{"formula": "Sr2NiIrO6", "sg": "C2/m", "xc": "PBE+U", "formation energy per atom [eV atom⁻¹]": -2.00}
{"formula": "Cs2NiAs2", "sg": "Cmcm", "xc": "r2SCANh", "formation energy per atom [eV atom⁻¹]": -0.58}
{"formula": "sodium ruthenium iridium oxide Na2RuIrO6", "sg": "R3", "xc": "r2SCAN+rVV10", "formation energy per atom [eV atom⁻¹]": -1.31}
{"formula": "Sc6FeZn2 intermetallic", "sg": "I4/mmm", "xc": "PBEsol", "formation energy per atom [eV atom⁻¹]": -0.17}
{"formula": "cesium lanthanum magnesium fluoride CsLaMgF6", "sg": "F-43m", "xc": "HSE06", "formation energy per atom [eV atom⁻¹]": -3.71}
{"formula": "manganese titanium iodide MnTi2I6", "sg": "P-31m", "xc": "r2SCAN+U+rVV10", "formation energy per atom [eV atom⁻¹]": -0.96}
{"formula": "strontium lanthanum nickel oxide SrLaNiO4", "sg": "P4/mmm", "xc": "r2SCAN", "formation energy per atom [eV atom⁻¹]": -2.62}
{"formula": "thallium tin sulfide Tl2Sn2S5", "sg": "C2/c", "xc": "PBE", "formation energy per atom [eV atom⁻¹]": -0.35}
{"formula": "Ti3Fe3Ge2Si", "sg": "P-62m", "xc": "r2SCAN", "formation energy per atom [eV atom⁻¹]": -0.57}
{"formula": "potassium platinum bromide K2PtBr4", "sg": "P4/mmm", "xc": "HSE06+D3", "formation energy per atom [eV atom⁻¹]": -1.26, "lab value": "formation enthalpy = -923.4 kJ/mol, or -1.367 eV/atom"}
{"formula": "strontium iron ruthenium oxide Sr2FeRuO6", "sg": "R-3", "xc": "r2SCAN+U", "formation energy per atom [eV atom⁻¹]": -2.29}
{"formula": "rutile NiF2", "xc": "r2SCAN+U", "formation energy per atom [eV atom⁻¹]": -2.31, "lab value": "formation enthalpy = -157.5 kcal/mol (298 K)"}
{"formula": "Ti2Cu intermetallic", "sg": "I4/mcm", "xc": "PBE", "formation energy per atom [eV atom⁻¹]": -0.01, "lab value": "Ti2Cu (I4/mmm): formation enthalpy = -0.08499 eV/atom (calorimetry)"}
{"formula": "cobalt iron oxide CoFe5O8", "sg": "C2/m", "xc": "HSE06", "formation energy per atom [eV atom⁻¹]": -1.72}
{"formula": "cubic perovskite RbSrF3", "xc": "r2SCAN", "formation energy per atom [eV atom⁻¹]": -3.61}
{"formula": "potassium sodium magnesium telluride KNaMgTe2", "sg": "Ima2", "xc": "PBE", "formation energy per atom [eV atom⁻¹]": -0.96}
{"formula": "C38-type MnAlGe", "xc": "PBEsol", "formation energy per atom [eV atom⁻¹]": -0.20}
{"formula": "KBF4", "sg": "P3_121", "xc": "r2SCAN", "formation energy per atom [eV atom⁻¹]": -3.23, "lab value": "KBF4 (Pnma): formation enthalpy = -1884 kJ/mol (298 K, solution calorimetry in hydrofluoric acid)"}
{"formula": "rutile-type BeF2", "sg": "P4_2/mnm", "xc": "HSE06", "formation energy per atom [eV atom⁻¹]": -3.10, "lab value": "BeF2 (phase not stated): formation enthalpy = -1026.8 kJ/mol (298 K)"}
{"formula": "cadmium platinum tin oxide CdPtSn2O6", "sg": "Cmmm", "xc": "HSE06", "formation energy per atom [eV atom⁻¹]": -1.31}
{"formula": "Cs2SrBr4", "sg": "Pbam", "xc": "r2SCAN+rVV10", "formation energy per atom [eV atom⁻¹]": -2.20}
{"formula": "Ag2Hf(BO3)2", "sg": "C2/m", "xc": "r2SCAN+rVV10", "formation energy per atom [eV atom⁻¹]": -2.25}
{"formula": "tantalum tungsten carbide Ta3W2C4", "sg": "P-3m1", "xc": "r2SCAN", "formation energy per atom [eV atom⁻¹]": -0.43}
{"formula": "CsTaO2Cl2", "sg": "P-62m", "xc": "r2SCAN+rVV10", "formation energy per atom [eV atom⁻¹]": -2.62}